Computed values

Within SevenNet-0 (machine-learned potential), Zn2SSe (P63mc) is found to have a formation energy of -0.75 eV per atom.
The (100) surface of ThAgPO (P4/nmm) (9.9 Å film) was studied in r²SCAN, where its mean distance to the nearest neighbour equals 2.438 Å, its distance between the film's outermost nuclei equals 8.047 Å and its shortest distance between two atoms equals 2.193 Å.
Within PET-MAD-S 1.6 (machine-learned potential), Mg3Zn2CdS3Se3 (Cm) is found to have a transverse speed of sound in a polycrystal of 2.416 km/s and an elastic Debye temperature of 280.8 K.
Within DFT-LDA, ordered Mg0.5Hg1.5SO (No. 156) is found to have a volume of 19.4 Å³ per atom.
Within vdW-DF-cx, Fe3Ni2 (No. 71) (remark: doubtful: it includes the strain energy of another functional's geometry) is found to have a formation energy of 0.03 eV per atom.
Within GGA-PBE, a two-dimensional structure of ordered SnSe0.5S1.5 is found to have an ionization potential of 6.52 eV.
A two-dimensional structure of orthorhombic GeS (No. 62) (1 layer) was studied in rev-vdW-DF2, where its ionization potential equals 5.22 eV. In the lab, GeS (orthorhombic (GeS-type, Pnma)) shows an ionisation energy of 5.7 eV (photoemission).
Within PBEsol+D3(BJ), a neutral Ga vacancy in ordered In0.5Ga0.5AlO3 (No. 146) (40-atom cell, from the pure elements) (remark: doubtful: it includes the strain energy of another functional's geometry) is found to have a formation energy of 9.50 eV.
Within vdW-DF-C09, Mo substituting for Nb in AlB2-type NbB2 (P6/mmm) (1 in 8) (remark: doubtful: it includes the strain energy of another functional's geometry) is found to have a substitution energy of 1.37 eV.
The (11-20) surface of ordered In0.5Al0.5As0.5Sb0.5 (No. 160) (8.8 Å film) was studied in GGA-PBEsol, where its electron affinity equals 4.09 eV.
Within MACE-MPA-0 (machine-learned potential), COTl2 (No. 156) is found to have a formation energy of 0.43 eV per atom.
Te substituting for P in InAlPAs (Pmm2) (1 in 8) was studied in PET-OMAD-S (machine-learned potential), where its substitution energy equals 0.18 eV.
Within r2SCAN+rVV10, the (100) surface of FeB-type HfSi (Pnma) (17.2 Å film) is found to have a density of states within about 0.2 eV of the Fermi level of 0.420 states/eV per atom.
A neutral Ni vacancy (site 1 of 3) in CoNi3Si4 (Pm) (32-atom cell) was studied in GGA-PBEsol, where its mean outward shift of the defect site's first shell of neighbours equals -0.039 Å and its largest shift of a host atom equals 0.274 Å.
A film, in (0001) orientation, of ordered Mg0.75Cd0.25 (about 10 Å thick, with Pb for the outermost Cd) was studied in optB86b-vdW, where its work function equals 3.82 eV.
Within WC, neutral antisite Te on the Sb sublattice in a sheet of Sb2Te3 (35-atom cell) is found to have a work function of 4.28 eV.
B6La (No. 221) was studied in PET-OMAD-S (machine-learned potential), where its formation energy equals -0.39 eV per atom. When B6La (Pm-3m) is measured, the formation enthalpy is -400 kJ/mol (cubic hexaboride).
Within GGA-PBEsol, Ca3MgSe4 (Pm-3m) is found to have a hole mass (harmonic mean over directions) of 0.325 m_e, a shear modulus (Hill average) of 35.54 GPa, a Young's modulus (Hill average) of 87.52 GPa, a highest zone-centre vibration of the computed cell of 218.3 cm⁻¹, an energy of mixing from MgSe and CaSe in the Fm-3m structure of 39.28 meV/atom and a Poisson's ratio (Hill average) of 0.231.
Within TPSS, the (0 0 1) surface of baddeleyite-type NOTa (7.7 Å film) (remark: doubtful: it includes the strain energy of another functional's geometry) is found to have a surface energy of 1.72 J/m².
Within DFT-LDA, HfS2TaTe2 (No. 10) is found to have a density of states within about 0.2 eV of the Fermi level of 0.477 states/eV per atom.
ordered Sr2Al0.5Ga0.5TaO6 (No. 83) was studied in GGA-PBEsol, where its mean electron effective mass equals 1.01 electron masses.
Within GGA-PBE, C4MoNbZr2 (No. 2) is found to have a density of states within about 0.4 eV of the Fermi level of 0.358 states/eV per atom.
The (11-20) surface of PtCuSn2 (P-3m1) (6.2 Å film) was studied in GGA-PBE, where its calculated band gap equals 0.00 eV.
Within GGA-PBEsol, the (1 1 0) surface of BiInIr (No. 216) (6.8 Å film) is found to have a work function of 4.36 eV.
Within AM05, the (0 0 1) surface of galena (PbS) (6.0 Å film) is found to have an ionization potential of 4.37 eV. Experiment gives PbS (Fm-3m) an ionisation energy of 5 eV (photoemission threshold).
Within WC, Cd-site Al in CdS (No. 139) (under +3% of biaxial strain in the (001) plane, 1 in 16) (remark: doubtful: it includes the strain energy of another functional's geometry) is found to have a substitution energy of -1.07 eV.
The (0001) surface of beta-N4Si3 (4.4 Å film) was studied in GGA-PBEsol, where its electron affinity equals 4.62 eV. Measurements on N4Si3 (amorphous) find an electron affinity of 2 eV.
Within DFT-LDA, the (0 0 1) surface of B31 MnP (11.7 Å film) is found to have a net magnetic moment of 0.79 μB per atom.
The (0 1 0) surface of O2Si (No. 9) (13.1 Å film) was studied in HSE06@PBE, where its electron affinity equals 4.29 eV. As measured, O2Si (amorphous) has an electron affinity of 0.9 eV (300 K, approximate).
Within MACE-MPA-0 (machine-learned potential), a neutral W vacancy (next to 6 S) in SSeW (No. 187) (24-atom cell, from the pure elements) (remark: doubtful: it includes the strain energy of another functional's geometry) is found to have a formation energy of 4.21 eV.
Within DFT-LDA, CdO4SiZn (No. 24) (remark: doubtful: it includes the strain energy of another functional's geometry) is found to have a formation energy of -2.21 eV per atom.
The (11-20) surface of hcp Y (P63/mmc) (9.0 Å film) was studied in PET-OMat-S (machine-learned potential), where its surface energy equals 0.92 J/m².